{"compound": "CdRb4AsP", "space_group": "R3m", "method": "PET-OMat-S+D3(BJ) (machine-learned potential)", "remark": "without LO-TO splitting", "top optical phonon [cm⁻¹]": 323}
{"compound": "ZnMg2O3", "space_group": "P-3m1", "system": "biaxially strained by +1% in the (0001) plane", "method": "rigid-ion Morse (force field)", "remark": "without LO-TO splitting", "top optical phonon [cm⁻¹]": 702}
{"compound": "ordered Ga0.75Al0.25P", "space_group": "P3m1", "method": "GFN1-xTB (tight binding)", "remark": "without LO-TO splitting", "top optical phonon [cm⁻¹]": 382}
{"compound": "trigonal tellurium", "space_group": "P3121", "system": "uniaxial strain ∥ [11-20]: -0.75%", "measured": "unstrained Te (crystalline tellurium (helical chains), P3121): highest zone-centre phonon 144 cm⁻¹ (Raman spectroscopy)", "method": "PBE+D3(BJ)", "remark": "without LO-TO splitting", "top optical phonon [cm⁻¹]": 125}